Computed values

compound, symmetry, system, theory, remark, result, measured
Al3AsN2, Imm2, -, PBE+D4, -, ΔEf -0.94 eV per atom, -
BiCl3, -, freestanding sheet, PBE, -, IP 7.78 eV, -
ordered MgSnSe1.5Te1.5, Cm, -, PBEsol, -, calculated band gap 0.00 eV, -
AsGa, -, ε_biax = -2% in the (110) plane, MACE-MPA-0 (machine-learned potential), -, atomic volume 23.0 Å³/atom, unstrained AsGa (F-43m): volume = 22.59 Å³/atom (diffraction)
Ir5Y, P6/mmm, -, LDA, doubtful: it includes the strain energy of another functional's geometry, ΔEf -0.22 eV per atom, -
Al2AsBP2, Imm2, -, HSE06@PBE, -, calculated Eg (direct) 1.586 eV, -
Al13Os4, C2/m, -, PBE, -, shortest Al–neighbor distance in the first coordination shell 2.480 Å; longest Al–neighbour distance in the first coordination sphere 3.345 Å, -
AlC2CuO6, R-3, ε_biax = +1.5% in the (0001) plane, HSE03, -, calculated band gap 3.22 eV, -
NaNi4Si2Sm, P-6m2, -, PBEsol, -, atomic volume 16.6 Å³/atom, -
CdSnGe2O7, C2, -, LDA, -, harmonic average of the effective mass of holes over crystal directions 2.551 mₑ, -
CoFe2MnNi8, P4/mmm, -, MEAM (force field), -, atomic volume 11.2 Å³/atom, -
Mo3NbTaTi, Cmm2, -, r²SCAN, -, unit cell dimension a 3.217 Å; b 4.621 Å; c 13.27 Å; volumetric mass density 10.26 g/cc; avg. NN distance rNN 2.723 Å; shortest Ta–neighbor distance in the first coordination shell 2.746 Å, -
cubic TiS2, Fd-3m, -, GFN1-xTB (tight binding), without LO-TO splitting, highest-frequency Γ mode without LO–TO splitting 334 cm-1, -
ordered Si0.5Ge0.5, R-3m, ε_biax = -2% in the (0001) plane, HSE06, -, calculated Eg (direct) 1.268 eV, -
ordered In0.5Ga0.5S0.5Se0.5, -, "freestanding sheet, -1% in-plane biaxial strain", MS2, doubtful, electron affinity χ 4.08 eV, -
MnNTi, I-4m2, -, MACE-MPA-0 (machine-learned potential), without LO-TO splitting, highest-frequency Γ mode without LO–TO splitting 538 cm-1, -
O6SnSr2Ti, I4/m, external pressure of 6 GPa, PBE, doubtful, harmonic average of the effective mass of holes over crystal directions 1.763 mₑ, -
NiO4Pt, -, "freestanding sheet, +2% in-plane biaxial strain", PBEsol, -, E_strain 10.04 meV atom⁻¹; mean in-plane stress (σxx + σyy)/2 (negative in compression) 3.308 N/m, -
Fe4SnSi3, R3, -, SevenNet-0 (machine-learned potential), -, bulk modulus B0 151 GPa, -
Bi4La3Ni3, I-43d, -, PBE, -, unit cell dimension a 9.975 Å, -
BaC2Cl2N2S2Sn, Pm, -, PBEsol, -, ΔEf -0.66 eV per atom, -
C3HfTaV, P-3m1, -, PET-OMat-S (machine-learned potential), -, Hill shear modulus 185.4 GPa; Young's modulus (Voigt–Reuss–Hill average) 452.4 GPa; single-crystal elastic constant C11 505.6 GPa; single-crystal elastic constant C12 147.2 GPa; single-crystal elastic constant C13 159.3 GPa; single-crystal elastic constant C33 481.9 GPa, -
ZrVSiGe, Pmm2, at 5 GPa, PBEsol, -, calculated band gap 0.00 eV, -
N2SiZn, R3m, -, AM05, -, lowest zone-centre optic mode frequency (negative when imaginary) 158.5 cm-1, -